Sr3IrN3 (space group P63/m) | PBEsol | density of electronic states g(E) within roughly 0.4 eV on either side of the Fermi level: 0.618 states/eV per atom
SnSiGe2 (space group C222), neutral tin vacancy (V(Sn)) (site 2 of 2), 24-atom cell, from the pure elements | SevenNet-l3i5 (machine-learned potential) | defect formation enthalpy ΔHf: 1.76 eV
(010)-oriented Rh5Al surface (space group Cmmm), 11.4 Å film | r2SCAN | mean nearest-neighbour distance: 2.639 Å | extent of the slab's atomic coordinates along the surface normal: 9.367 Å | shortest interatomic contact: 2.614 Å
Ti5Te4 (space group I4/m) | OFR2 | density of electronic states g(E) within roughly 0.4 eV on either side of the Fermi level: 0.816 states/eV per atom
(110)-oriented Hf3RuPd2 surface (space group P4/mmm), 9.0 Å film | LDA (remark: doubtful: it includes the strain energy of another functional's geometry) | surface energy γ: 2.05 J m-2
AgHg2GaSe4 (space group I-42m) | PBEsol | elastic stiffness c44: 22.96 GPa | VRH Poisson's ratio: 0.367 | vL (polycrystal): 3.328 km s⁻¹ | transverse elastic wave velocity in the polycrystal: 1.527 km s⁻¹ | elastic Debye temperature θD: 171.7 K
(100)-oriented Mg3Rh2Zn4 surface (space group C2/m), 12.5 Å film | HSE06 (remark: doubtful: it includes the strain energy of another functional's geometry) | surface energy γ: 1.44 J m-2
(001)-oriented Sc6Ru5Ag surface (space group Immm), 13.5 Å film | r2SCAN | workfunction: 4.05 eV
(001)-oriented Rb2TiBr4I2 surface (space group C2/m), 12.4 Å film | HSE06 | electron affinity (EA): 4.14 eV
(110)-oriented Hg2SSe surface (space group I-42d), 6.4 Å film | Stillinger-Weber (force field) | surface energy γ: 0.59 J m-2
Ag3Sn (space group Cmcm) | HSE12s | average volume per atom: 19.7 Å³/atom [lab value: Ag3Sn (Pmmn): volume = 18.49 Å³/atom (diffraction)]
LaCu2Zn4 (space group I4/mmm) | MACE-MPA-0 (machine-learned potential) | bulk modulus K: 77 GPa
(100)-oriented Ta3W2Mo surface (space group P2/m), 8.4 Å film | PBEsol | density of electronic states g(E) within roughly 0.2 eV on either side of the Fermi level: 0.924 states/eV per atom
dicesium uranium hexabromide (space group Fm-3m) | HSE06 (remark: doubtful: it includes the strain energy of another functional's geometry) | enthalpy of formation: -1.96 eV atom⁻¹
(110)-oriented Ca2YAg surface (space group P4mm), 5.2 Å film | HSE06 | workfunction: 2.84 eV
CdZnO2 (space group R3m), neutral Zn vacancy (site 2 of 2), 32-atom cell | PBEsol (remark: doubtful: the moment doesn't fit the electron count, so bands are partly filled on this k-mesh) | total spin magnetic moment of the cell: 1.774 μB | largest atomic spin magnetic moment: 0.288 μB
La2FeAlO6 (space group R-3), neutral hydrogen interstitial defect (H(i)), 40-atom cell | r2SCAN (remark: not the ground state) | max. displacement of host atoms: 0.369 Å
LaIrO4 (space group P21/c), rhodium atom occupying an iridium lattice site (Rh(Ir)), 1 in 4 | N12 | density of electronic states g(E) within roughly 0.4 eV on either side of the Fermi level: 0.753 states/eV per atom | total spin magnetic moment of the cell: 0.014 μB | largest atomic spin magnetic moment: 0.021 μB
MgZn3S3Te (space group P3m1), neutral tellurium vacancy (V(Te)) (next to 4 Zn), 48-atom cell | r2SCAN | mean outward relaxation of the nearest neighbours around the defect: -0.399 Å | max. displacement of host atoms: 0.665 Å
Cu5Zn2Al, (100) film, about 7 Å thick ({110} on the underlying tetragonal axes), with Ga for the outermost Al | HISS | calculated Eg: 0.00 eV
Cu2Ti3O8 (space group C2/m), antimony atom occupying a titanium lattice site (Sb(Ti)) (site 1 of 2), 1 in 6 | PBEsol (remark: not the ground state) | substitution energy E_sub: 4.93 eV
ScCuSe2 (space group P3m1) | PBEsol | average volume per atom: 20.2 Å³/atom
In2Ga2As3Sb (space group Pmm2), zinc atom occupying a gallium lattice site (Zn(Ga)) (next to 4 As), 1 in 8 | LDA (remark: doubtful) | substitution energy E_sub: 0.38 eV
(100)-oriented GaB4As5 surface (space group Imm2), 3.5 Å film | HISS (remark: doubtful: it includes the strain energy of another functional's geometry) | surface energy γ: 0.90 J m-2
NbIr3 (space group Pm-3m), cadmium atom occupying an iridium lattice site (Cd(Ir)), 1 in 24 | HSE06 | density of electronic states g(E) within roughly 0.4 eV on either side of the Fermi level: 0.306 states/eV per atom
Cd3Hg2Zn2S7 (space group R3m), P substituting for S (next to 3 Cd and 1 Hg), 14.3% P | r2SCAN | lattice parameter a: 4.007 Å | cell parameter along the c axis: 71.48 Å | average distance from the dopant site to its 4 nearest neighbors: 2.514 Å | change in average atomic volume: -0.705 %
KLi6IrO6 (space group R-3m), neutral O interstitial, 28-atom cell, from the pure elements | OFR2 (remark: doubtful: it includes the strain energy of another functional's geometry) | defect formation enthalpy ΔHf: 0.71 eV
(110)-oriented SrMgLaIn surface (space group P4mm), 8.4 Å film | HSE06 | density of electronic states g(E) within roughly 0.2 eV on either side of the Fermi level: 0.596 states/eV per atom
HgB2C8N8 (space group P-3m1), neutral boron vacancy (V(B)), 38-atom cell | DD-RSH-CAM | total spin magnetic moment of the cell: 1 μB | largest atomic spin magnetic moment: 0.630 μB
SrSc2In3 (space group P4/mmm) | PBEsol | lowest q = 0 optical phonon frequency ν_opt (minus sign if imaginary): 69.65 cm^-1
Hf5NiSb3 (space group P63/mcm), neutral nickel vacancy (V(Ni)), 36-atom cell, from the pure elements | PBEsol | defect formation enthalpy ΔHf: 1.22 eV
(101)-oriented Zr4NiGa surface (space group P4/mcc), 8.2 Å film | r2SCAN | workfunction: 3.59 eV